Calculated properties

Task: estimate the DFT-LDA result for dilithium metasilicate (Cmc21) (uniaxial strain ε = +2.4% along [010]).
Answer: cell volume per atom 9.7 Å³/atom
In experiments on unstrained Li2SiO3 (Cmc21), the volume is 9.84 Å³/atom (diffraction).

Task: estimate the HSE06 hybrid DFT result for LiYRhSb (F-43m).
Answer: theoretical band-gap energy 1.03 eV

Task: estimate the r2SCAN meta-GGA result for MgCoPb (P4/nmm).
Answer: lowest ω_opt(Γ) (< 0 if imaginary) 74.00 1/cm

Q: What does r2SCAN meta-GGA give for NiAu8In5 (Amm2)?
A: The cell volume per atom is 18.8 Å³/atom.